RbNaMgP2O7 (Pna21): calculated and measured properties

### Volume
| source | value | notes |
|---|---|---|
| r2SCAN | 14.97 Å³/atom | calculated |
| lab | 15.06 Å³/atom | 298 K, diffraction |